Task: estimate the revPBE+D3 result for kagome-staircase Ni3V2O8 (remark: D3 may have made this false).
Answer: volume 11 Å³/atom
Experimentally, it has a volume of 10.65 Å³/atom (diffraction).

Q: What does optB86b-vdW give for filled skutterudite LaRu4P12?
A: The lattice constant a is 8.090 Å.
Experimentally, LaRu4P12 (Im-3) has a = 8.06 Å (filled skutterudite).

Task: estimate the HSEsol result for NH6AsO4 (I-42d).
Answer: electronic permittivity 2.38

Task: estimate the vdW-DF3-opt2 result for rock salt NbN.
Answer: isotropic shear modulus 134 GPa, isotropic Young's modulus 353 GPa, isotropic Poisson's ratio 0.318, elastic constant C11 714 GPa, elastic constant C12 128 GPa and elastic constant C13 128 GPa
Experiment gives it a shear modulus of 165 GPa (Voigt average of elastic constants measured by neutron scattering), a Young's modulus of 360 GPa (cubic, 298 K), a Poisson's ratio of 0.26 (sound velocity), a C11 of 608 GPa (295 K, neutron scattering) and a C12 of 134 GPa (295 K, neutron scattering).

Q: What does optB86b-vdW give for Mn2SiO4 (Pnma)?
A: The elastic constant C33 is 237 GPa, the elastic constant C44 is 41.2 GPa and the elastic constant C66 is 32.6 GPa.

Q: What does BEEF-vdW give for Li2ZnGe (F-43m)?
A: The volume is 15 Å³/atom.
In experiments on it, the volume is 14.28 Å³/atom (diffraction).

Q: What does vdW-DF2 give for ureyite (NaCrSi2O6)?
A: The calculated least direct gap is 2.25 eV.

Q: What does r²SCAN+rVV10 give for Tl3VS4 (I-43m)?
A: The lattice constant a is 7.503 Å.
Experiment gives Tl3VS4 (I-43m) a = 7.504 Å (diffraction).